δ-AuSn by r2SCAN => volume per atom 23.0 Å³/atom; vs measured: volume = 22.35 Å³/atom (diffraction)
PrPd3Au2 in P6/mmm by r2SCAN => shear elastic modulus 51 GPa, Young's modulus (Y) 136 GPa
CoNi₇Si₈ in No. 6 by r2SCAN => mean E_vac for a set of vacancies 1.49 eV
SrZr(BO₃)₂ in No. 148 by r2SCAN => bulk elastic modulus 110 GPa
TbRh₂Sn in No. 139 by r2SCAN => lowest energy change on exchanging the positions of two dissimilar atoms 1.53 eV
LaIrAs in No. 109 by PBEsol => density 10.43 g cm⁻³, energy above the lowest-energy combination of other phases 18 meV/atom, DOS at the Fermi level 0.56 per eV per atom
Ag2Mo2O7 in P-1 by r2SCAN => shear elastic modulus 23 GPa, Young's modulus (Y) 60 GPa
CaRhBi₂ in No. 63 by r2SCAN+rVV10 => volume per atom 24.7 Å³/atom
CuGeAsS in Pmm2 by r2SCAN => density 4.98 g cm⁻³, cohesive energy (E_coh) 3.55 eV atom⁻¹, DOS at the Fermi level 0.198 per eV per atom
Sc₅TaN₆ in No. 12, He interstitial defect (Heᵢ) by r2SCAN => interstitial helium binding energy -3.50 eV, ΔV on adding one He atom 5.1 Å^3, change in total magnetization of the cell upon insertion of one He atom 0.00 Bohr magnetons
MgGa₂SiN₄ in No. 121 by a search for surface states (r2SCAN) (remark: may differ on a face or cut of like energy) => calculated band gap narrowing due to unoccupied surface states 0.33 eV, calculated extent of occupied surface states into the band gap 0.45 eV, calculated total in-gap energy width of surface states 0.78 eV
Ag8Bi7GaF32 in C2/m by r2SCAN0 => net magnetic moment μ 0.00 Bohr magnetons per atom
ordered Mg₀.₅Zn₀.₅S in No. 33, (120) slab by r2SCAN => surface formation energy 0.56 J/m2
GdNiZn in No. 189 by r2SCAN => bulk elastic modulus 91 GPa
InSiS₃ in No. 162, (0001) slab by the study of adsorption in HSE06 (starting from r2SCAN's structures) => energy of hydrogen adsorption with the Heyd–Scuseria–Ernzerhof (HSE06) functional 1.42 eV
AlSe in No. 194 by r2SCAN+rVV10 => bulk elastic modulus 31 GPa